Calculated properties

| formula | space group | case | experiment | theory | remark | result |
|---|---|---|---|---|---|---|
| SnNa2GeTe4 | Fmm2 | - | - | PBEsol | - | lowest zone-center optical phonon frequency (negative if imaginary) 14.22 cm⁻¹ |
| Mg3BN3 | P4/mmm | - | - | r2SCAN | - | electron band mass 0.30 m0 |
| PtHf2S4Se2 | P3m1 | - | - | HSE06+D3(BJ) | - | theoretical direct band gap 1.970 eV |
| ScRhCuMg | F-43m | - | - | LAK | - | enthalpy of formation -0.50 eV/atom |
| MgLaCu2 | Fm-3m | +2.4% biaxial strain in the (111) plane | - | LDA | - | V/N 19.3 A^3/atom |
| MgZn3SSe3 | Cm | - | - | PET-OMat-S (machine-learned potential) | - | V/N 23.5 A^3/atom |
| In4NiIr | P4/mmm | - | - | r2SCAN | - | V/N 20.5 A^3/atom |
| CuSr2O4 | I4/mmm | at 16 GPa | - | PET-MAD-S 1.6 (machine-learned potential) | without LO-TO splitting | highest-frequency Γ mode without LO–TO splitting 705 cm⁻¹ |
| Ag2PtPd3S6 | P-3m1 | - | - | PBEsol | doubtful | electron band mass 0.20 m0 |
| gallium monotelluride | R-3m | - | GaTe (C2/m): volume 29.94 Å³/atom (diffraction) | LDA | - | V/N 29.3 A^3/atom |
| GaIrSc | P-6m2 | - | - | PBEsol | - | mean density of states in a window of roughly ±0.2 eV centred on EF 0.571 states/eV per atom; average vF 4.728 10⁵ m/s; Hill shear modulus 45.78 GPa; Hill-averaged Young's modulus 125.0 GPa; single-crystal elastic constant C11 281.8 GPa; single-crystal elastic constant C12 191.4 GPa |
| ZnNaRbSe2 | I-4m2 | - | - | HSE06 | - | theoretical band gap Eg 2.33 eV |
| In3AlAs2Bi2 | P3m1 | on the lattice of In3AlAs2Sb2 | - | PBEsol | - | mean density of states in a window of roughly ±0.2 eV centred on EF 0.146 states/eV per atom |
| Pb2SiGe2C | P3m1 | - | - | r2SCAN | - | mean density of states in a window of roughly ±0.4 eV centred on EF 0.162 states/eV per atom; largest normal-mode wavenumber at the simulation cell's Brillouin-zone center 581.7 cm⁻¹ |
| NbHfC2 | R-3m | +2% biaxial strain in the (11-20) plane | - | PBEsol | - | average vF 6.198 10⁵ m/s; intraband plasma frequency ωp (isotropic average) 5.706 eV; direction-averaged resistivity scaling figure of merit (ρ0λ) 10.27 10⁻¹⁶ Ω m²; energy difference ΔE with respect to the unstrained lattice 17.04 meV/atom; direction-averaged in-plane stress σip (positive for tension) 11.51 GPa |
| GaNi2Pd | P4/mmm | - | - | HSEsol | - | magnetic moment per atom 0.32 μ_B/atom |